formula & symmetry & case & experiment & theory & remark & result \\
\hline
MgCd$_{2}$S$_{3}$ & Cmc2$_{1}$ & - & - & PET-MAD-S 1.6 (machine-learned potential) & - & mean atomic volume 24.4 Å3/atom \\
ordered MoGe$_{0.5}$Si$_{1.5}$ & P4/nmm & - & - & AM05 & - & electronic density of states near the Fermi level (within about 0.4 eV) 0.145 states/eV per atom \\
K$_{3}$LuNb$_{2}$O$_{8}$ & P-3m1 & - & - & DD-r2SCANH & - & computed min. direct gap 7.846 eV \\
ordered Sc$_{0.25}$Ga$_{0.5}$Al$_{0.25}$N & Cmmm & +1% biaxial strain in the (010) plane & - & DFT-PBEsol & - & computed energy gap 0.37 eV \\
HfZn & Pm-3m & - & - & SevenNet-l3i5 (machine-learned potential) & - & mean atomic volume 18.0 Å3/atom \\
MoTi$_{5}$N$_{6}$ & P4/mmm & - & - & DFT-HSE06 & - & computed energy gap 0.00 eV \\
Rh3Ga2Al & P4/mmm & - & - & DFT-PBEsol & - & lowest optical-branch frequency at the BZ center (negative for an imaginary mode) 87.49 cm-1 \\
KSrBiBr6 & P312 & - & - & DFT-r2SCAN & - & ρ 3.809 g cm⁻³; mean distance to the closest neighbouring atom 2.948 Å; length of lattice vector a 7.663 Å; lattice constant c 6.988 Å; avg. NN distance at the K site (6 neighbors) 3.323 Å \\
ε-Bi$_{2}$O$_{3}$ & Pccn & +1.5% biaxial strain in the (100) plane & unstrained Bi2O3 (Pccn): volume 17.62 Å³/atom (293 K, diffraction) & DFT-HSE06 & - & mean atomic volume 19.3 Å3/atom \\
ordered Mg$_{0.25}$Cd$_{0.75}$ZnZr & I4mm & - & - & DFT-HSE06 & - & electronic density of states near the Fermi level (within about 0.4 eV) 0.438 states/eV per atom; E$_{mix}$ (ref. MgZrZn and CdZrZn, both P4/nmm) -13.77 meV atom⁻¹ \\
Sr2CaSbBrCl2 & P4/mmm & - & - & DFT (LDA) & doubtful: it includes the strain energy of another functional's geometry & heat of formation -1.98 eV per atom \\
Cu$_{3}$PS$_{4}$ & Pmn2$_{1}$ & +1.6% biaxial strain in the (001) plane, other dimensions held & - & DFT-HSE06 & - & computed energy gap 2.24 eV \\